GW (G0W0@r²SCAN) predicts that ScSb3Se4Te2 (Cm) (-3% uniaxial strain along [010]) has a calculated smallest direct gap of 1.238 eV.
r²SCAN gives ZrAl3-type Pd3In (I4/mmm) (+0.5% uniaxial strain along [001]) a lattice constant a of 4.080 Å, a lattice constant c of 15.44 Å, a density of 11.22 g/cm³, a mean distance to the nearest neighbour of 2.802 Å, a shortest distance from In to its first shell of neighbours of 2.807 Å and a longest distance from In to its first shell of neighbours of 2.885 Å.
rSCAN predicts that TaPd7 (I4/mmm) has a calculated band gap of 0.0 eV.
HSE12+SOC gives Sn3Pb (I-42d) (remark: doubtful: the k-mesh, or the interpolation on it, may be too coarse) a density of states within about 0.2 eV of the Fermi level of 0.407 states/eV per atom.
SevenNet-l3i5 (machine-learned potential) gives SnGe4S2Te3 (Cm) a lowest optical phonon at the zone centre (negative if imaginary) of 36.80 cm⁻¹.
HSE06 predicts that WC-type MoP has a density of states within about 0.2 eV of the Fermi level of 0.289 states/eV per atom and a mean Fermi velocity of 7.854 10⁵ m/s.
PBEsol gives VCrB2 (P-1) an energy of formation of -0.7 eV per atom.
vdW-DF-cx gives CoIn2 (Fddd) a calculated band gap of 0.0 eV.
MS-PBEl predicts that TaSiGe (P3112) (-2.4% uniaxial strain along [0001]) has a density of states within about 0.2 eV of the Fermi level of 0.328 states/eV per atom.
HSE06+D3(BJ) gives B3N2P (Fmm2) (at 2 GPa) a calculated smallest direct gap of 1.307 eV and a median energy of the optical transitions of 6.042 eV.
r²SCAN gives GaSeS (P1) a volume of 24 Å³ per atom.
HSE06 gives SnPtS3Se (Pm) an onset of strong absorption (10 per μm) of 2.198 eV, a reflectance at 589 nm of 36.48 %, a refractive index at 589 nm of 4.040, an extinction coefficient at 589 nm of 0.205, a refractive index at 193 nm of 2.193 and an extinction coefficient at 193 nm of 1.700.
EV93 predicts that Ag2CuSbTe4 (I-4) has a calculated band gap of 0.0 eV.
optPBE-vdW predicts that Ga2Se2Te (R3m) (remark: without LO-TO splitting) has a top optical phonon of 218 cm⁻¹.
PET-OMat-S (machine-learned potential) predicts that B2 PtAl (Pm-3m) (remark: without LO-TO splitting) has a top optical phonon of 209 cm⁻¹.
HISS+SOC gives Cd3Be2Se4Te (R3m) a volume of 25 Å³ per atom.
PBEsol gives In2AlBSb4 (Amm2) an energy of formation of 0.2 eV per atom.
M08-SO predicts that Ag5F4I (I4/m) (+2.25% biaxial strain in the (001) plane) has a calculated smallest direct gap of 4.896 eV.
r²SCAN predicts that Ce2Ni4InSi3 (P-4m2) has an energy of formation of -0.7 eV per atom.
HSE06+D3(BJ) gives C16H12N2O8PtS4 (P-1) (remark: doubtful: the cell isn't fully relaxed) a calculated band gap of 2.0 eV.
G0W0+BSE gives Rb2TlPO4 (Imm2) a median energy of the optical transitions of 8.890 eV.
MS2 predicts that Mg2Y3In (P-3m1) (remark: doubtful: it includes the strain energy of another functional's geometry) has an energy of formation of -0.3 eV per atom.
PBEsol predicts that Pt4Ni5 (I4/mmm) (remark: doubtful) has a net moment of 0.5 μB per atom.
SevenNet-l3i5 (machine-learned potential) gives RbK2P (P4/mmm) (P4/mmm order with 33% unlike pairs) a volume of 48 Å³ per atom.
HSE06 predicts that Cs2NaCrI6 (P-3m1) has a net moment of 0.3 μB per atom.
HSE06+D3(BJ) predicts that In3TeS2 (P-3m1) (remark: doubtful: it includes the strain energy of another functional's geometry) has an energy of formation of -0.5 eV per atom.
HSE06 predicts that rutile TiO2 has a calculated band gap of 3.4 eV. Experimentally, TiO2 (P42/mnm) has a band gap of 3.1 eV (rutile, nominal reported gap).
BEEF-vdW gives Cu3AuZn (C2/c) a density of states within about 0.2 eV of the Fermi level of 0.277 states/eV per atom.
HISS predicts that FeCo2Al3 (I4/mmm) (I4/mmm order with 67% unlike pairs) (remark: doubtful: it includes the strain energy of another functional's geometry) has an energy relative to the P4/mmm order of 29.87 meV/atom.
r²SCAN predicts that LaNi2AsN (Cmcm) (+3% shear strain between [001] and [010]) has a density of states within about 0.2 eV of the Fermi level of 0.665 states/eV per atom, an energy relative to the unstrained cell of 3.037 meV/atom and a shear stress of 2.217 GPa.
HSE06 gives LaCoAs (I41md) a volume of 20 Å³ per atom.
r²SCAN predicts that zircon-type HfSiO4 (-1% biaxial strain in the (001) plane) has a volume of 11 Å³ per atom. In the lab, unstrained HfSiO4 (I41/amd) shows a volume of 10.73 Å³/atom (diffraction).